crystal; symmetry; case; method; remark; volume [Å³ per atom]; measured
ZrTi3N4; I4/mmm; -; DFT-PBEsol; -; 10.0; -
Mg4IrRhGe2; P-6m2; -; DFT-HSE06; -; 17.2; -
tetragonal ordered Sn0.5Si0.5O2; I-4; 10 GPa; DFT-HSE06; -; 12.4; -
cubic InRh2Mg; Fm-3m; -; DFT-PBEsol; -; 15.4; -
orthorhombic SrSiSn3; Fmm2; -; rev-vdW-DF2; -; 29.4; -
orthorhombic ordered SrRu2GeAs0.5P0.5; Amm2; under biaxial strain of -2% in the (100) plane; HSEsol+SOC; -; 17.5; -
trigonal AlBP2; P3m1; under uniaxial strain of -2% in the [11-20] direction; PET-MAD-S 1.6 (machine-learned potential); -; 15.7; -
orthorhombic Al2BaO4; Ama2; -; r2SCAN+D4; -; 14.7; Al2BaO4 (P6322): volume = 14.88 Å³/atom (diffraction)
rhombohedral ordered In0.5Al0.5P0.25Sb0.75; R3m; -; PET-OMat-S (machine-learned potential); -; 30.6; -
MnCo2In; Fm-3m; -; DFT-r2SCAN; doubtful: the cells may be in different spin or electronic states, so their differences needn't come from the stated change; 13.5; -
monoclinic NbMg5O6; C2/m; -; DFT-PBEsol; -; 9.8; -
NaAcPb2Se4; I4/mmm; -; r2SCAN+rVV10; -; 29.4; -
Ge7Si3; R3m; +1.6% biaxial strain in the (11-20) plane; Tersoff (force field); -; 22.3; -
BaCa; P63/mmc; -; MS-B86bl; -; 54.6; -
trigonal GaCdInF6; P312; under biaxial strain of +2.4% in the (0001) plane; DFT-r2SCAN; -; 17.1; -
Zr2MoB6; P6/mmm; -; DFT-r2SCAN; -; 9.7; -
monoclinic Pd2NiTi2; Cm; -; EAM (force field); -; 15.4; -
TaVGa; Imma; -; MACE-MPA-0 (machine-learned potential); -; 15.3; -
tetragonal Ge2Si; I4_1/amd; -; DFT-r2SCAN; -; 21.8; -
triclinic InHgCuTe2S; P1; -; MACE-MPA-0 (machine-learned potential); -; 29.9; -
tetragonal Sn2CaSb; P4/mmm; under biaxial strain of -1.5% in the (001) plane; DFT-PBEsol; -; 25.7; -
Hf4AuC2As; P-6m2; -; DFT-PBEsol; -; 15.7; -
tetragonal CuTiZr2; P4/mmm; -; MS1; -; 18.7; -
monoclinic Al4SrS7; C2/c; under uniaxial strain of +1% in the [010] direction; DFT-PBEsol; -; 24.0; -
NbAu; Cmme; -; BLYP; -; 18.9; -
Sc2InSe; R3m; -; DFT-r2SCAN; -; 22.6; -
tetragonal ZnPdYSi2; I-4m2; -; DFT-r2SCAN; -; 16.8; -
rhombohedral CuF3; R-3c; under biaxial strain of +2.4% in the (10-10) plane; DFT-r2SCAN; -; 12.3; -
monoclinic ZrBaSiO5; C2/c; -; MACE-MPA-0 (machine-learned potential); -; 14.9; -
MgLaYAl; F-43m; -; r2SCAN-L; -; 26.7; -
chalcopyrite SnMgP2; -; -; PET-OMAD-S (machine-learned potential); -; 24.8; -
monoclinic Sn3InLu2O6; C2/m; under biaxial strain of -3% in the (010) plane; N12; -; 15.7; -